| formula | symmetry | system | method | remark | calculated E_gap [eV] | experiment |
|---|---|---|---|---|---|---|
| AlNi2V (110) surface | P4/mmm, tetragonal | film 9.3 angstroms in thickness | HSE06 | - | 0.00 | bulk AlNi2V (Heusler, Fm-3m): band gap 0 eV (a metal, no gap) |
| LaSe2 | P21/c | - | HSE06 | - | 0.75 | LaSe2 (P21/c): band gap 1.06 eV (film, optical transmission) |
| TaTi2Sn2Se10 | C2/m | sheet, 2 layers | HSE06+D3(BJ) | - | 0.00 | - |
| Au4Nb (101) surface | I4/m, tetragonal | film 10.5 angstroms in thickness | r²SCAN+D3(BJ)+SOC | - | 0.00 | - |
| Ti4SiBi2 (101) surface | I4/mcm, tetragonal | film 11.1 angstroms in thickness | HSE06 | - | 0.00 | - |
| Cu2Al3 | Fmmm | - | PBEsol | - | 0.00 | - |
| AgCa2 (10-10) surface | P-62m, hexagonal | film 14.1 angstroms in thickness | HSE06 | - | 0.00 | - |
| NbPo2H | R3m, rhombohedral | free-standing 2D crystal, 2-layer | r²SCAN+D3(BJ) | - | 0.96 | - |
| Rh2Ge (100) surface | Pnma, orthorhombic | film 10.8 angstroms in thickness | HISS | - | 0.00 | - |
| Ni3Sr2 | - | (100) surface slab, thickness ≈ 8 Å | HSE06 | - | 0.00 | - |
| La6GeTe5 (010) surface | C2/m, monoclinic | film 20.2 angstroms in thickness | PBEsol | - | 0.00 | - |
| NbRb2O3F (100) surface | I4mm, tetragonal | film 10.0 angstroms in thickness | LDA | - | 0.50 | - |
| YPo (10-10) surface | Fm-3m, cubic | film 3.8 angstroms in thickness | HSE06 | - | 0.00 | - |
| In3AuZr4 (110) surface | P4/mmm, tetragonal | film 11.0 angstroms in thickness | HSE06 | - | 0.00 | - |
| TiSe2O6 | P21/c | - | LDA | - | 2.48 | - |
| MoCu5 | P4/mmm | (110) surface, 9.0 Å film | HSE06 | - | 0.00 | - |
| NiF3 (nickel trifluoride) | R-3, rhombohedral | (11-20)-oriented surface, film 4.8 angstroms in thickness | MS0 | doubtful: the result may owe much to the strain of another method's geometry | 1.25 | - |
| La4In3 | R-3 | - | LDA | - | 0.00 | - |
| Ga3AlP3Sb | R3m | (11-20) surface, 7.9 Å film | PBEsol+D3(BJ) | - | 0.97 | - |
| zircon-type gadolinium vanadate | - | - | PBEsol | - | 2.92 | - |
| YHOS | P21/m | (010) surface, 3.9 Å film | LDA | - | 2.83 | - |
| Ti2NiO5 (001) surface | Cmcm, orthorhombic | film 14.8 angstroms in thickness | LDA+U | - | 2.41 | - |
| V2ZrHfC3N | P2/m, monoclinic | - | r2SCAN | - | 0.00 | - |
| Zn2HgS2Se (11-20) surface | R3m, rhombohedral | film 7.9 angstroms in thickness | HISS | - | 2.73 | - |
| SnVS4 | Pmn2_1, orthorhombic | free-standing 2D crystal, 1 layer thick | HSE06+D3(BJ) | - | 0.35 | - |
| CaHgSn | - | (10-10) film, about 8 Å thick | HSE06 | - | 0.00 | - |
| Ni2Cu2PtNb | Imm2, orthorhombic | - | LDA | - | 0.00 | - |
| Rh7V3 | - | (100) surface slab, slab thickness ca. 13 Å, Miller indices {110} in the underlying cubic lattice, Co substitution at the outermost Rh positions | PBEsol | doubtful | 0.00 | - |
| Ga2Ag3 | - | (0001) surface slab, thickness ≈ 11 Å | r2SCAN | - | 0.00 | - |
| Pt3Ti2 (001) surface | Cmcm, orthorhombic | film 9.2 angstroms in thickness | HSE06 | - | 0.00 | - |
| Ga5IrZr3 (10-10) surface | P-62m, hexagonal | film 5.7 angstroms in thickness | r2SCAN | - | 0.00 | - |
| BiYLaTe (11-20) surface | R3m, rhombohedral | film 4.5 angstroms in thickness | PBEsol | - | 0.00 | - |